Formula & Space group & Theory & Isotropic shear modulus [GPa] & Isotropic Young's modulus [GPa] & Isotropic Poisson's ratio & Elastic constant C11 [GPa] & Elastic constant C12 [GPa] & Elastic constant C13 [GPa] & measured \\
\hline
LiGdF$_4$ & I4$_1$/a & vdW-DF-cx & 29.4 & 78.4 & 0.333 & 110 & 52.5 & 59.3 & - \\
Ni3V2O8 & Cmce & DFT (r2SCAN) & 72.0 & 186 & 0.288 & 234 & 96.7 & 97.7 & - \\
CaGeO$_3$ perovskite & Pnma & r2SCAN+D3 & 119 & 299 & 0.256 & 349 & 130 & 117 & shear modulus 109.5 GPa (ultrasonic interferometry with synchrotron X-rays) \\
barringerite (Fe$_2$P) & - & r2SCAN+D3 & 123 & 314 & 0.279 & 404 & 163 & 162 & - \\
zinc-blende AlP & - & rVV10 & 48.1 & 121 & 0.253 & 125 & 59.6 & 59.6 & - \\
hexagonal CrH & - & BEEF-vdW & 157 & 388 & 0.235 & 427 & 163 & 139 & - \\
MgO & - & B3LYP & 127 & 301 & 0.190 & 286 & 100 & 100 & shear modulus 131 GPa, Young's modulus 320 GPa (cubic), Poisson's ratio 0.18 (298 K), C11 286 GPa (single crystal, 298 K, adiabatic), C12 92 GPa (single crystal) \\
PbAlO(BO3) & Pnma & DFT (LDA) & 51.5 & 130 & 0.258 & 89.7 & 37.8 & 95.6 & - \\